DFT results

HSE run on Li2MnBr4 [Cmmm], Cl replacing Br (5-fold site), 1/16 substitution finished: calculated largest gap near EF = 4.448 eV, calculated electronic gap between occupied and empty levels = 4.448 eV, total spin moment ms of the cell = 20 μ_B, maximum site-projected spin moment = 4.658 μ_B
DD-r2SCANH run on Cu2CdSiS4 [Pmn21] finished: calculated largest gap near EF = 2.536 eV, calculated electronic gap between occupied and empty levels = 2.536 eV; vs measured: band gap = 2.45 eV (wurtz-stannite, 300 K, indirect)
HSEsol run on Hf3Zr2Se10, sheet finished: calculated largest gap near EF = 1.017 eV, calculated electronic gap between occupied and empty levels = 1.017 eV
N12-SX run on Ba3Sn2O7 [I4/mmm], Hf substituting for Sn, 1 in 4 finished: calculated largest gap near EF = 4.549 eV, calculated electronic gap between occupied and empty levels = 4.549 eV
rVV10 run on ScAu3O6 [P-1], Zn substituting for Au (site 1 of 3), 1 in 9 finished: calculated largest gap near EF = 0.928 eV, calculated electronic gap between occupied and empty levels = 0.000 eV
GGA-PBEsol run on LiAl5O8 [P4_332], neutral O self-interstitial, 56-atom simulation cell (remark: doubtful: the cell isn't fully relaxed) finished: calculated largest gap near EF = 4.392 eV, calculated electronic gap between occupied and empty levels = 4.392 eV
LAK run on MgPb2SnSe4 [P-1] finished: calculated largest gap near EF = 0.890 eV, calculated electronic gap between occupied and empty levels = 0.890 eV
WC run on Zn3GeTe2F6 [C2], Bi substituting for Te, 25% Bi finished: calculated largest gap near EF = 0.980 eV, calculated electronic gap between occupied and empty levels = 0.000 eV
HSE run on HNiOCl [Cm], Au substituting for Ni, 1 in 9 (remark: doubtful) finished: calculated largest gap near EF = 2.027 eV
HSE06+D3(BJ) run on InGa7Te2Se6 [P1], neutral Se vacancy (site 5 of 6), 32-atom simulation cell finished: calculated largest gap near EF = 1.081 eV, calculated electronic gap between occupied and empty levels = 1.081 eV
r2SCAN0 run on WAlO4 [C2/m] finished: calculated largest gap near EF = 3.335 eV, calculated electronic gap between occupied and empty levels = 3.335 eV
r²SCAN run on NaLaSe2 [R-3m], neutral La vacancy, 52-atom simulation cell finished: calculated largest gap near EF = 2.308 eV, calculated electronic gap between occupied and empty levels = 0.154 eV
PBE0 run on fergusonite LaNbO4 [C2/c], Se substituting for O (site 2 of 2), 1 in 16 finished: calculated largest gap near EF = 4.191 eV, calculated electronic gap between occupied and empty levels = 4.191 eV; vs measured: undoped LaNbO4 (monoclinic fergusonite, C2/c): band gap = 4.35 eV (powder, UV-vis diffuse reflectance)
HSE12s run on BSeS [P-1], Sb replacing Se, 1/12 substitution finished: calculated largest gap near EF = 1.146 eV, calculated electronic gap between occupied and empty levels = 1.146 eV, total spin moment ms of the cell = 1 μ_B, maximum site-projected spin moment = 0.189 μ_B
PBEsol+SOC run on MgY2GeO6 [R-3], neutral Ge vacancy, 40-atom simulation cell finished: calculated largest gap near EF = 4.272 eV, calculated electronic gap between occupied and empty levels = 0.000 eV
N12-SX run on BaCaHf2O6 [Imm2], neutral O vacancy (site 2 of 3), 30-atom simulation cell finished: calculated largest gap near EF = 3.396 eV, calculated electronic gap between occupied and empty levels = 1.767 eV